Calculated properties

## MnReS4 in P-1, No. 2, freestanding sheet, 1 monolayer
vdW-DF-C09 results
VBM depth below vacuum: 5.94 eV

## CdZnSe2 in P3m1, (11-20) surface, 4.1 Å film
DFT (LDA) results
VBM depth below vacuum: 6.05 eV

## SiGe in Amm2, No. 38, (0 1 0)-oriented surface, 5.9 Å thick hydrogen-passivated film
DFT-PBE results
VBM depth below vacuum: 4.68 eV

## LiPO2H2 in C2/m, No. 12, freestanding sheet, 1 monolayer
HSE06@PBE results
VBM depth below vacuum: 7.49 eV

## AgCu2Al3O6 in C2/m, No. 12, (1 0 0)-oriented surface, 12.9 Å thick
DFT-PBEsol results
VBM depth below vacuum: 5.59 eV

## HfPtSi in F-43m, No. 216, (1 1 0)-oriented surface, 4.3 Å thick
DFT-PBE results
VBM depth below vacuum: 4.02 eV

## GeSc2Te4 in I-4m2, (100) surface, 8.7 Å film
DFT-PBEsol results
VBM depth below vacuum: 4.71 eV

## SnGeS2, freestanding sheet
PBE0@PBE results
VBM depth below vacuum: 5.38 eV

## antimony oxysulfide in P4/nmm, No. 129, freestanding sheet, 1 monolayer
revPBE+D3(BJ) results
VBM depth below vacuum: 4.41 eV

## SnPtS4 in C2/m, No. 12, freestanding sheet, N = 3 layers
DFT-PBE results
VBM depth below vacuum: 6.14 eV

## half-Heusler TiPtGe, (1 1 0)-oriented surface, 12.5 Å thick
DFT-PBE results
VBM depth below vacuum: 4.24 eV

## GaAlSb2 in Pmc21, No. 26, (0 1 0)-oriented surface, 22.5 Å thick
HSE06@PBE results
VBM depth below vacuum: 4.86 eV

## hafnium zirconate in Pmmn, No. 59, (1 0 0)-oriented surface, 5.3 Å thick
DFT (LDA) results
VBM depth below vacuum: 4.87 eV

## Al2GaAs3 in P3m1, No. 156, (11-20)-oriented surface, 4.0 Å thick
SCAN results
VBM depth below vacuum: 5.72 eV

## InAlN2 in P3m1, No. 156, (11-20)-oriented surface, 9.9 Å thick
HSE06@PBE results
VBM depth below vacuum: 6.07 eV

## InAl2PAs2 in I-4m2, (100) surface, 4.1 Å film
revTPSS results
VBM depth below vacuum: 5.31 eV

## romarchite (tin(II) oxide), freestanding sheet, N = 2 layers
DFT (LDA) results
VBM depth below vacuum: 4.65 eV
lab value: SnO (P4/nmm): ionisation energy = 4.65 eV (film, p-type, measured in air, photoelectron spectroscopy in air)

## Y2GaAlN4 in Cm, (010) surface, 8.7 Å film
HSE06@PBE results
VBM depth below vacuum: 4.30 eV

## cubic zinc monosulfide, (1 1 0)-oriented surface, 3.9 Å thick
DFT-PBE results
VBM depth below vacuum: 6.14 eV
lab value: ionisation energy = 7.5 eV ((110) face, photoemission)

## SnGe in F-43m, No. 216, (1 1 0)-oriented surface, 8.8 Å thick hydrogen-passivated film
DFT-PBEsol results
VBM depth below vacuum: 4.52 eV

## Sc4GaN5 in C2/m, (110) surface, 8.9 Å film
DFT-PBEsol results
VBM depth below vacuum: 3.53 eV

## antifluorite Mg2Sn in Fm-3m, (111) surface, 11.7 Å film
PBEsol+D3(BJ) results
VBM depth below vacuum: 3.43 eV

## delafossite CuRhO2 in R-3m, (11-20) surface, 9.2 Å film
DFT-PBEsol results
VBM depth below vacuum: 4.60 eV

## titanous chloride, Sn_Ti in a sheet, 12.5% Sn substitution
DFT-PBE results
VBM depth below vacuum: 5.36 eV